C12H8F2N2 (P21/c): calculated and measured properties

Volume
- calculated, r²SCAN+rVV10: 9.57 Å³/atom
- experiment: 10.15 Å³/atom (100 K, diffraction)
- experiment: 9.99 Å³/atom (100 K, diffraction)